Calculated properties

Crystal  Symmetry  Case  Functional  Remark  Result  experiment
Zr3TiNb2Ge4  Amm2  -  PBEsol  -  electronic density of states near the Fermi level (within about 0.2 eV) 0.472 states/eV per atom  -
Ba₂LaTaO₆  C2/m, monoclinic  -0.5% [100] uniaxial strain  PBEsol  -  calculated minimum direct band gap 3.712 eV  -
La₄Ni₈AgHgSb₆  I4̄2m, tetragonal  -  BEEF-vdW  -  electronic density of states near the Fermi level (within about 0.4 eV) 0.584 states/eV per atom  -
Na₂SiSe₃  Cmc2₁, orthorhombic  (001)-plane biaxial strain: -1%  HSE06  -  calculated Eg 3.25 eV  -
WO3  Pm-3m  at 20 GPa  PBEsol  -  average volume per atom 12.8 Å3/atom  WO3 (P21/c) at ambient pressure: volume 13.24 Å³/atom (diffraction)
HgSnBi₂  P4₂/mmc, tetragonal  -  r2SCAN  doubtful  energy relative to the Fm3̄m ordering 4.218 meV atom⁻¹  -
L12 PdCu₃  Pm3̄m, cubic  uniaxial ε_[110] = +1.5%, ε⊥ = 0  LDA  doubtful: the k-mesh, or the interpolation on it, may be too coarse  electronic density of states near the Fermi level (within about 0.2 eV) 0.391 states/eV per atom; average electron speed at the Fermi level 6.747 10⁵ m/s  -
YNiSb  F4̄3m, cubic  (001)-plane biaxial strain: +0.8%  LDA  -  average volume per atom 20.3 Å3/atom  unstrained YNiSb (F-43m): volume 20.96 Å³/atom (diffraction)
NaLaIn2I6  R3  -3% uniaxial strain along [0001]  PBEsol  -  harmonic mean of the directional hole effective masses 1.275 m_e; energy relative to the unstrained structure 0.933 meV atom⁻¹; stress along the uniaxial loading direction (positive for tension) -0.203 GPa  -
Ni₆CuAu  P2/m, monoclinic  -  EAM (force field)  -  average volume per atom 11.8 Å3/atom  -
RhCo2Ni2Al5  P4/mmm  -  MACE-MPA-0 (machine-learned potential)  -  ΔHf -0.71 eV/atom  -
full-Heusler TiRu₂Ga  -  -  r2SCAN+SOC  -  electronic density of states near the Fermi level (within about 0.2 eV) 0.822 states/eV per atom  -
V₃Co₂  C2/c, monoclinic  keeping the Mn₃Co₂ lattice  HSE06  -  electronic density of states near the Fermi level (within about 0.2 eV) 0.620 states/eV per atom  -
pyrite platinum diphosphide  -  -  PBEsol  -  calculated Eg 1.18 eV  -
ZrPtNi₃Pd  Cm, monoclinic  Cm atomic arrangement with 33% mixed pairs  r2SCAN  -  average volume per atom 13.6 Å3/atom  -
ZnGaSnSb₃  Imm2, orthorhombic  -  PET-OMAD-S (machine-learned potential)  -  average volume per atom 30.2 Å3/atom  -
V6MnCo  Cmmm  at 7.5 GPa  r2SCAN+rVV10  -  electronic density of states near the Fermi level (within about 0.4 eV) 0.789 states/eV per atom  -
RbYIn2Br6  R3  -1.6% biaxial strain in the (10-10) plane  SevenNet-l3i5 (machine-learned potential)  -  energy relative to the unstrained structure 0.116 meV atom⁻¹; mean in-plane stress σ∥ (positive = tensile) -0.011 GPa  -
Ni3Pd2Al  C2/m  -  HSE06  -  electronic density of states near the Fermi level (within about 0.2 eV) 0.535 states/eV per atom  -
ReSnTeS₂Se  Cm, monoclinic  (010)-plane biaxial strain: +3%  PET-OMAD-S (machine-learned potential)  -  average volume per atom 24.8 Å3/atom  -
AgNCO  Cmcm, orthorhombic  2 GPa  N12-SX  -  calculated Eg 2.71 eV  AgNCO (Cmcm) at ambient pressure: optical gap 4.0 eV (optical)
La₂Pd₂In  P4/mbm, tetragonal  -  CHGNet 0.3.0 (machine-learned potential)  -  single-crystal elastic constant C44 10.92 GPa; Poisson's ratio (Voigt–Reuss–Hill average) 0.425; longitudinal wave velocity of the polycrystalline aggregate 3.205 km s⁻¹; transverse elastic wave velocity in the polycrystal 1.155 km s⁻¹; Debye temperature from elastic constants 133.0 K  -
MnPt₃Co₂  Pmm2, orthorhombic  -  PBEsol  -  largest atomic spin magnetic moment 3.076 Bohr magnetons  -
RuCu₃Ni₅  I4̄m2, tetragonal  -  PET-OMat-S (machine-learned potential)  -  ΔHf 0.62 eV/atom  -
zinc orthosilicate phase II  -  -1% [001] uniaxial strain  TPSS  -  conduction-band effective mass 0.33 m_e  -
TlInCl₆  C2, monoclinic  (001)-plane biaxial strain: -3.6%  HSE06+D3  -  conduction-band effective mass 0.84 m_e  -
GaAl₂B₅N₈  P3m1, trigonal  -  r2SCAN+D3(BJ)-ATM  doubtful: the average over energy may be far from the value at the Fermi level itself, and can even change the other way  electronic density of states near the Fermi level (within about 0.4 eV) 0.062 states/eV per atom  -
phosphorus(III) fluoride  Ama2, orthorhombic  (100)-plane biaxial strain: -1.5%  HSE06+D3  -  calculated minimum direct band gap 7.497 eV; harmonic mean of the directional hole effective masses 4.600 m_e; energy relative to the unstrained structure 1.079 meV atom⁻¹; mean in-plane stress σ∥ (positive = tensile) -0.192 GPa  -
La₂GaAl₄Si  Amm2, orthorhombic  -  HSE06  -  ΔHf -0.56 eV/atom  -
diiron triselenide  R3̄, rhombohedral  antiferromagnetic order between adjacent (101̄0) planes  r2SCAN  -  magnetic moment 0.00 μB per atom  -
RbNa2VO4  I-42m  -  PBEsol  -  ΔHf -2.15 eV/atom  -
kotulskite (palladium monotelluride)  P6₃/mmc, hexagonal  -  SCAN  -  electronic density of states near the Fermi level (within about 0.2 eV) 0.479 states/eV per atom; average electron speed at the Fermi level 6.263 10⁵ m/s  -